DFT results

ordered W0.5Mo0.5Pt in P4/mmm, neutral Mo vacancy defect, 32-atom supercell by HSE06 (remark: doubtful: the average over energy may be far from the value at the Fermi level itself, and can even change the other way) => density of states within about 0.4 eV of the Fermi level 0.521 states/eV per atom
Mg2Pd3Zn4 in C2/m by PBEsol => volume 14.6 Å³/atom
(100)-oriented Pt2NiCu3 surface in C2/m, 3.9 Å thin film by EAM (force field) => surface energy 2.61 J/m2
(110)-oriented MnFe2Ni3 surface in Amm2, 4.9 Å thin film by r²SCAN => surface energy 2.30 J/m2
Nb4GeSe8 in P-1, neutral Nb vacancy defect (site 1 of 2), 26-atom supercell, referenced to the pure elements by SevenNet-l3i5 (machine-learned potential) (remark: doubtful: it includes the strain energy of another functional's geometry) => formation energy 3.76 eV
(100)-oriented CsLi2Sb surface in Pmmn, 9.5 Å thin film by HISS+SOC => computed smallest direct gap 1.875 eV
Al5N4As in Cm, Si substitutional on Al (next to 4 N), on 1 of 15 sublattice sites by r2SCAN+SOC (remark: doubtful: it includes the strain energy of another functional's geometry) => substitution energy 1.78 eV
Fe3Ge in Fm-3m, Sn substituting for Fe (next to 4 Fe and 4 Ge), 1 in 24 by PBEsol => substitution energy 2.97 eV
Hf3Zr2S5Se5 in Cm, sheet, 2 layers by sX-LDA => computed smallest direct gap 1.062 eV
CaZn2Al2 in I4/mmm, (100) surface, 6.1 Å film by r²SCAN => work function 3.84 eV
Pd5ZnSe in P4/mmm by HSE06 => density of states within about 0.4 eV of the Fermi level 0.210 states/eV per atom
(110)-oriented RuNi4 surface in I4/m, 4.0 Å thin film by PBEsol => density of states within about 0.2 eV of the Fermi level 2.086 states/eV per atom
(10-10)-oriented Pt3Cu surface in R-3m, 4.7 Å thin film by PBEsol => density of states within about 0.2 eV of the Fermi level 1.405 states/eV per atom
Hf4TiN4 in I4/m by PBEsol => volume 12.2 Å³/atom
LaRhSn3 in I4mm, neutral B interstitial, 25-atom supercell, referenced to the pure elements by r2SCAN+SOC (remark: doubtful: it includes the strain energy of another functional's geometry) => formation energy 2.11 eV
(010)-oriented ordered InP0.5Sb0.5 surface in Cm, 4.4 Å thin film by LDA => electron affinity 3.65 eV
ordered CdS0.6Se0.4 in Immm, Cl substitutional on S (site 1 of 2), on 1 of 9 sublattice sites by LDA (remark: doubtful: it includes the strain energy of another functional's geometry) => substitution energy -1.02 eV
(11-20)-oriented Mg2PdAl surface in P63/mmc, 10.9 Å thin film by PBEsol => work function 4.24 eV
InGaWO6 in P-421m, (100) surface, 4.7 Å film by PBEsol => electron affinity 5.38 eV
YbAuIn2 in Cmcm by PET-OMat-S (machine-learned potential) => volume 23.0 Å³/atom; vs measured: volume 23.16 Å³/atom (diffraction)
CuAlSe2 in P42/m, (101) surface, 12.5 Å film by HSE12 => computed smallest direct gap 3.578 eV; vs measured: bulk CuAlSe2 (chalcopyrite, I-42d): band gap 2.7 eV (298 K)
MnB2GeO6 in R-3, Sn substituting for B, 1 in 8 by r2SCAN+rVV10 (remark: doubtful: the moment doesn't fit the electron count, so bands are partly filled on this k-mesh) => net spin moment of the cell 20.11 μB, largest spin moment on one atom 4.378 μB
AmP in Fm-3m by PBEsol+SOC => density of states within about 0.2 eV of the Fermi level 2.119 states/eV per atom, largest spin moment on one atom 5.629 μB, largest orbital moment on one atom, in size 1.163 μB
NiAgCu2In8 in C222, Co substitutional on Cu (next to 8 In and 2 Ni), on 1 of 6 sublattice sites by r²SCAN => density of states within about 0.4 eV of the Fermi level 0.403 states/eV per atom